DFT results

[DFT-HSE06] GaIn₂Hf [I4̄m2]: D(E) averaged from about 0.2 eV below to about 0.2 eV above EF = 0.264 states/eV per atom, average Fermi velocity = 8.644 10⁵ m/s, isotropic shear modulus μ (Hill approximation) = 50.16 GPa, E_VRH = 127.0 GPa, elastic constant C11 = 139.8 GPa, elastic constant C12 = 90.47 GPa
[DFT-PBEsol] Mg₂Ge₂P₃Sb [C2]: vt (polycrystal) = 2.692 km s⁻¹, elastic Debye temperature θD = 311.4 K
[HISS] MgZnSe2 [R-3m]: theoretical band gap = 1.58 eV
[r2SCAN+SOC] In₂AuSrGe [I4mm]: cell volume per atom = 24.5 Å³/atom
[DFT-r2SCAN] AgGaSiSe4 [I-4]: lowest zone-centre optic mode frequency (negative when imaginary) = 49.03 cm-1, mean electronic dielectric constant ε∞ = 6.799, static refractive index n(0) averaged over directions = 2.607, double refraction (ne − no) = -0.009
[HSE12s] HfCuAg [I4mm], on the lattice of HfAuAg: D(E) averaged from about 0.2 eV below to about 0.2 eV above EF = 0.411 states/eV per atom, average Fermi velocity = 2.067 10⁵ m/s
[TM] L11 CuPt: cell volume per atom = 13.4 Å³/atom
[CHGNet 0.3.0+D3(BJ) (machine-learned potential)] InYO₃ [Pnma], +1.5% biaxial strain in the (001) plane (remark: without LO-TO splitting): top zone-centre optical mode = 580 cm-1; vs lab value: unstrained InYO3 (P63cm): highest zone-centre phonon = 611 cm⁻¹ (powder, 295 K, Raman)
[DFT-HSE06] GaIn₂Sc₃N₆ [P3m1], +3.38% shear strain between [1-100] and [0001]: theoretical smallest valence-to-conduction band gap at the same k-point = 2.279 eV
[mBJ] Al₃GaInN₅ [R3m], +3% biaxial strain in the (0001) plane: theoretical band gap = 2.22 eV
[EAM (force field)] Al₅CuTi₂ [P4/mmm]: lowest zone-centre optic mode frequency (negative when imaginary) = 105.8 cm-1
[DFT-r2SCAN] bromellite (BeO), -2.25% uniaxial strain along [0001]: mean lateral strain ε_lat = 0.369 %
[DFT-r2SCAN] InZrHf [P4/nmm], -1.2% biaxial strain in the (110) plane (remark: without LO-TO splitting): top zone-centre optical mode = 192 cm-1
[DFT-PBEsol] TiSrBaS₄ [P2₁/m]: mean electronic dielectric constant ε∞ = 5.575, static refractive index n(0) averaged over directions = 2.361
[N12] MoTa₂Ti [P4/mmm]: cell volume per atom = 16.7 Å³/atom
[DFT (LDA)] NiCuYGe₂ [I4̄m2]: D(E) averaged from about 0.2 eV below to about 0.2 eV above EF = 0.395 states/eV per atom
[PET-MAD-S 1.6 (machine-learned potential)] AlZnBO₄ [I4̄]: cell volume per atom = 10.1 Å³/atom
[DFT-PBEsol] AlGaIn₂Sb₄ [Pmm2]: incompressibility = 46 GPa
[DFT-r2SCAN] TaNb3CN [Cm], on the lattice of TaMo3CN: theoretical band gap = 0.00 eV
[DFT-HSE06] Zn₃CdMgS₅ [R3m], -2% uniaxial strain along [1-100]: theoretical band gap = 2.82 eV
[DFT-r2SCAN] Cu2Si [Fm-3m] (remark: without LO-TO splitting): top zone-centre optical mode = 335 cm-1
[r2SCAN-L] PbRbBr₃ [Pnma] (remark: doubtful: it includes the strain energy of another functional's geometry): heat of formation = -1.54 eV atom⁻¹
[DFT-HSE06] Ga₃BAsBi₃ [Cm]: heat of formation = 0.11 eV atom⁻¹
[DFT-HSE06] GaAuS₂ [R3̄m], on the lattice of AuAlS2: theoretical smallest valence-to-conduction band gap at the same k-point = 2.449 eV